First-principles data

* Sr2FePtO6 (space group P4/mmm): LDA density of states N(E) averaged over approximately EF ± 0.2 eV 0.521 states/eV per atom, degree of spin polarisation around EF -16.21 %, highest spin moment of any atom 2.844 μB
* AgCd (space group Fd-3m): LDA density of states N(E) averaged over approximately EF ± 0.2 eV 0.242 states/eV per atom, mean magnitude of the group velocity on the Fermi surface 15.11 10⁵ m/s
* Ti2CoCu (space group P4mm): r2SCAN density of states N(E) averaged over approximately EF ± 0.2 eV 0.830 states/eV per atom, mean magnitude of the group velocity on the Fermi surface 2.462 10⁵ m/s, degree of spin polarisation around EF -33.92 %, highest spin moment of any atom 1.304 μB
* TiNbS3Te (space group P3m1): r2SCAN density of states N(E) averaged over approximately EF ± 0.2 eV 0.618 states/eV per atom
* NiSbTe4 (space group P2/m), -0.8% uniaxial strain parallel to [100]: LDA density of states N(E) averaged over approximately EF ± 0.2 eV 0.593 states/eV per atom
* Sr2CuO3 (distrontium cuprate) (space group Immm), (001) biaxial strain, ε = +0.5%: PBEsol density of states N(E) averaged over approximately EF ± 0.2 eV 0.116 states/eV per atom, strain energy Es 0.322 meV/atom, mean in-plane stress (negative in compression) 0.923 GPa
* TiCo2Al (space group P4/mmm), (001) plane strained biaxially by +2%, remaining dimensions unchanged: PBE density of states N(E) averaged over approximately EF ± 0.2 eV 0.550 states/eV per atom, mean magnitude of the group velocity on the Fermi surface 2.952 10⁵ m/s, degree of spin polarisation around EF 46.80 %, highest spin moment of any atom 0.676 μB, strain energy Es 11.60 meV/atom, mean in-plane stress (negative in compression) 7.174 GPa; vs expt.: unstrained TiCo2Al (Fm-3m): ordered moment = 0.35 μB (for Co)
* TaWN2 (space group Pmm2), (010) biaxial strain, ε = +3%: AM05 density of states N(E) averaged over approximately EF ± 0.2 eV 0.441 states/eV per atom, mean magnitude of the group velocity on the Fermi surface 4.793 10⁵ m/s
* KLaTiNbO6 (space group F-43m), pressurized to 2.5 GPa: PBEsol density of states N(E) averaged over approximately EF ± 0.2 eV 0.205 states/eV per atom
* BaHfH6 (space group R-3m): optB88-vdW density of states N(E) averaged over approximately EF ± 0.2 eV 0.079 states/eV per atom
* Mn2Co3Ni3 (space group P-4m2), +2% uniaxial strain along [001]: PBE density of states N(E) averaged over approximately EF ± 0.2 eV 1.423 states/eV per atom, degree of spin polarisation around EF 5.92 %, highest spin moment of any atom 2.940 μB, strain energy Es 1.879 meV/atom, longitudinal stress in uniaxial tension (+) or compression (−) 2.454 GPa
* CoPd (space group P-6m2), +1.5% uniaxial strain along [0001]: PBE density of states N(E) averaged over approximately EF ± 0.2 eV 1.072 states/eV per atom, mean magnitude of the group velocity on the Fermi surface 3.272 10⁵ m/s, degree of spin polarisation around EF -74.33 %, highest spin moment of any atom 2.050 μB, strain energy Es 2.667 meV/atom, longitudinal stress in uniaxial tension (+) or compression (−) 4.103 GPa; vs expt.: unstrained CoPd (phase not stated): ordered moment = 1.97 μB (for Co, neutron diffraction)
* AgSn (space group R-3m): r2SCAN density of states N(E) averaged over approximately EF ± 0.2 eV 0.305 states/eV per atom
* MoSi2-type Au2Al (space group I4/mmm), -1% uniaxial strain along [001]: PBEsol density of states N(E) averaged over approximately EF ± 0.2 eV 0.242 states/eV per atom, mean magnitude of the group velocity on the Fermi surface 11.45 10⁵ m/s, strain energy Es 0.689 meV/atom, longitudinal stress in uniaxial tension (+) or compression (−) -1.015 GPa
* TaRe (space group Cmmm): PBE density of states N(E) averaged over approximately EF ± 0.2 eV 0.503 states/eV per atom, mean magnitude of the group velocity on the Fermi surface 7.147 10⁵ m/s
* Cd2Au (space group I4/mcm): LDA density of states N(E) averaged over approximately EF ± 0.2 eV 0.330 states/eV per atom
* TaSiC2 (space group R3m): optB88-vdW density of states N(E) averaged over approximately EF ± 0.2 eV 0.384 states/eV per atom, mean magnitude of the group velocity on the Fermi surface 3.706 10⁵ m/s
* CaLa2Ti (space group P-3m1): PBE density of states N(E) averaged over approximately EF ± 0.2 eV 1.508 states/eV per atom, mean magnitude of the group velocity on the Fermi surface 2.270 10⁵ m/s
* white tin (tin): PBEsol density of states N(E) averaged over approximately EF ± 0.2 eV 0.463 states/eV per atom, mean magnitude of the group velocity on the Fermi surface 12.98 10⁵ m/s
* Ru2Cu (space group Fm-3m): PBEsol density of states N(E) averaged over approximately EF ± 0.2 eV 1.434 states/eV per atom, mean magnitude of the group velocity on the Fermi surface 3.580 10⁵ m/s
* delta′-NbN (space group P63/mmc): PBE density of states N(E) averaged over approximately EF ± 0.2 eV 0.302 states/eV per atom, mean magnitude of the group velocity on the Fermi surface 4.411 10⁵ m/s, E − E(WC-type) 153.5 meV/atom
* AgGaSn (space group I4mm): r2SCAN density of states N(E) averaged over approximately EF ± 0.2 eV 0.381 states/eV per atom
* TaSnSe4 (space group P-3m1): LDA density of states N(E) averaged over approximately EF ± 0.2 eV 0.347 states/eV per atom
* PdNi2In3 (space group R3m), pressurized to 4 GPa: PBEsol density of states N(E) averaged over approximately EF ± 0.2 eV 0.557 states/eV per atom
* AlWN2 (space group Imm2), fixed VWN2 cell: LAK density of states N(E) averaged over approximately EF ± 0.2 eV 0.279 states/eV per atom, mean magnitude of the group velocity on the Fermi surface 4.204 10⁵ m/s
* LaBi2TiO6 (space group P3m1): LDA+U density of states N(E) averaged over approximately EF ± 0.2 eV 0.431 states/eV per atom, degree of spin polarisation around EF 75.38 %, highest spin moment of any atom 0.640 μB
* TiP (titanium phosphide) (space group Fm-3m): PBEsol density of states N(E) averaged over approximately EF ± 0.2 eV 0.622 states/eV per atom, mean magnitude of the group velocity on the Fermi surface 5.264 10⁵ m/s, polycrystalline shear modulus in the Voigt-Reuss-Hill approximation 88.95 GPa, modulus of elasticity (Hill average) 222.5 GPa, elastic stiffness c11 362.7 GPa, elastic stiffness c12 41.58 GPa
* CoO (cobalt(II) oxide) (space group P4_2/mmc): r2SCAN density of states N(E) averaged over approximately EF ± 0.2 eV 0.949 states/eV per atom, mean magnitude of the group velocity on the Fermi surface 1.757 10⁵ m/s, degree of spin polarisation around EF -75.96 %, highest spin moment of any atom 0.332 μB; vs expt.: CoO (rock salt, Fm-3m): ordered moment = 3.7 μB (for Co)
* ZrGeSi (space group C2/c), -2.4% uniaxial strain along [001]: PBE density of states N(E) averaged over approximately EF ± 0.2 eV 0.313 states/eV per atom
* ordered Mg0.75Cd0.25 (space group Pm-3m), +1.6% uniaxial strain parallel to [001]: PBEsol+SOC density of states N(E) averaged over approximately EF ± 0.2 eV 0.415 states/eV per atom, mean magnitude of the group velocity on the Fermi surface 10.28 10⁵ m/s
* Rb2Zn3GeAs4 (space group C222), +2% biaxial strain in the (001) plane: PBEsol (remark: doubtful) density of states N(E) averaged over approximately EF ± 0.2 eV 0.118 states/eV per atom
* In2S2Te (space group I4/mmm): PBEsol density of states N(E) averaged over approximately EF ± 0.2 eV 0.841 states/eV per atom